Calculated properties

RuCo3Ni2 (space group P3m1) / rMS-RPBEl / formation energy from the elements 0.1 eV per atom
Al₂SSi (space group I4̄2d, tetragonal) / r2SCAN / formation energy from the elements -0.5 eV per atom
AlBInSb₃ (space group Pmn2₁, orthorhombic) / r²SCAN+D3(BJ)-ATM / formation energy from the elements 0.1 eV per atom
beta-silicon nitride, (0001)-plane biaxial strain: +0.5% / PET-OMat-S (machine-learned potential) / E_strained − E_unstrained 0.873 meV/atom / mean biaxial stress (tension positive) 2.620 GPa
Cs4BaSr3Bi4 (space group I-42m), +1.6% biaxial strain in the (001) plane / PBEsol+D3(BJ) / theoretical minimum direct band gap 0.657 eV
double perovskite GeLa₂MgO₆ / PET-OMAD-S (machine-learned potential) / volume per atom 12 Å³ per atom
gallium aluminum arsenide GaAl₂As₃ (space group I4̄m2, tetragonal), (110)-plane biaxial strain: -1.2% / LDA / E_strained − E_unstrained 2.407 meV/atom / mean biaxial stress (tension positive) -1.433 GPa
lithium barium selenide Li₂BaSe₂ (space group P3̄m1, trigonal) / PBEsol / Debye temperature ΘD from the average sound velocity 267.4 K
BaLaCuO4 (space group I4mm) / PBEsol+DMFT / largest lasting magnetic moment of any d shell in the paramagnetic regime 0.175 Bohr magnetons / largest instantaneous d-electron local moment 0.936 Bohr magnetons / quasiparticle mass enhancement 1.372
Ti-Cu compound Ti₃Cu (space group Pm3̄n, cubic), cell parameters taken from Ti₃Au / r2SCAN / lowest zone-centre optic mode frequency (negative when imaginary) 117.2 1/cm
InCu (space group Cmcm) / PET-OMat-S (machine-learned potential) / volume per atom 18 Å³ per atom
4H-silicon carbide, shear strain of +4.5% between the [0001] and [11̄00] directions / non-SCC DFTB (tight binding) / E_strained − E_unstrained 11.07 meV/atom / shearing stress 7.440 GPa
CsK2BiF6 (space group R3) / r²SCAN+D3(BJ)-ATM / formation energy from the elements -2.9 eV per atom
Ga₇N₂P₂Sb₃ (space group R3m, rhombohedral) / HSE06 / formation energy from the elements 0.0 eV per atom
HfAuAgZn (space group F-43m) / PET-OMat-S (machine-learned potential) / G_Hill 23.29 GPa / polycrystalline Young's modulus (Hill) 65.75 GPa / elastic stiffness c11 132.9 GPa / elastic stiffness c12 119.9 GPa / elastic stiffness c44 50.65 GPa / Poisson's ratio νH in the Hill approximation 0.412
GeIr₂Sb (space group Pmc2₁, orthorhombic) / PET-OMAD-S (machine-learned potential) / lowest zone-centre optic mode frequency (negative when imaginary) 69.32 1/cm
Ba₃Ge₂Se₈Sr (space group Pm, monoclinic) / HSE06 / theoretical Eg 2.5 eV
As₂Ga₄NSb (space group I4̄2m, tetragonal) / TASK / average electron effective mass 0.07 m_e
Y-Ti-Mn compound YTi₂Mn₃ (space group P4/mmm, tetragonal) / MACE-MPA-0 (machine-learned potential) / volume per atom 16 Å³ per atom
gamma-germanium selenide (space group P6₃mc, hexagonal) / PET-OMat-S (machine-learned potential) (remark: doubtful: it includes the strain energy of another functional's geometry) / formation energy from the elements -0.2 eV per atom [measured: GeSe (Pnma): formation enthalpy -50.3 kJ/mol (298.15 K, fluorine combustion calorimetry)]
Ge₅HfN₈ (space group I4̄, tetragonal) / r2SCAN / density ρ 6.482 g/cm3 / average nearest-neighbor distance 1.855 angstrom / unit cell dimension a 6.956 angstrom / c-axis lattice parameter 6.922 angstrom / average distance from Hf to its 8 nearest neighbors 2.626 angstrom / average distance from Ge to its 8 nearest neighbors 2.533 angstrom
GeSi₇ (space group R3, rhombohedral) / r2SCAN / unit cell dimension a 9.448 angstrom / c-axis lattice parameter 5.780 angstrom / density ρ 3.002 g/cm3 / average nearest-neighbor distance 2.330 angstrom
silver thallium telluride AgTlTe₂ (space group C2/m, monoclinic) / r2SCAN / volume per atom 28 Å³ per atom [measured: AgTlTe2 (I-4m2): volume 29.23 Å³/atom (diffraction)]
Pt-Pd-Li-Cu compound Pt₄Pd₆LiCu (space group I4/mmm, tetragonal) / PBEsol / lowest zone-centre optic mode frequency (negative when imaginary) 62.65 1/cm
delafossite PdCoO2 (space group R-3m), +1.5% uniaxial strain along [1-100], other dimensions held / HSE06 / lowest zone-centre optic mode frequency (negative when imaginary) 170.9 1/cm
thallium nickel fluoride TlNiF₆ (space group R3̄, rhombohedral) / PET-OMat-S (machine-learned potential) (remark: without LO-TO splitting) / top zone-centre optical mode 564 1/cm
IrPt (space group P4/nmm) / LDA / DOS near EF (about ±0.2 eV) 1.081 states/eV per atom / average Fermi velocity 4.652 10⁵ m/s
Ni2PtAg3Bi6 (space group R-3), -1% biaxial strain in the (0001) plane / r2SCAN / strain perpendicular to the (0001) plane 1.188 %
CdCu₂SSe₂SiTe (space group Cm, monoclinic) / PET-OMat-S (machine-learned potential) / G_Hill 23.59 GPa / polycrystalline Young's modulus (Hill) 62.39 GPa / max. Γ phonon freq. (computed cell) 432.6 1/cm / formation energy referenced to the Cm phases of Cu₂CdSiSTe₃ and Cu₂CdSiSSe₃ 4.985 meV/atom / Poisson's ratio νH in the Hill approximation 0.322 / polycrystalline longitudinal sound velocity 4.160 km s⁻¹
Y-Sc-Ag compound Y₂ScAg (space group P4mm, tetragonal) / HSEsol / DOS near EF (about ±0.2 eV) 1.126 states/eV per atom / average Fermi velocity 2.752 10⁵ m/s
hafnium niobium silicide HfNbSi (space group Ima2, orthorhombic) / HISS / theoretical Eg 0.0 eV
CaF2-type platinum dialuminide, ε_[111] = -2.4%, uniaxial / rev-vdW-DF2 / volume per atom 17 Å³ per atom [measured: unstrained PtAl2 (Fm-3m): volume 17.20 Å³/atom (diffraction)]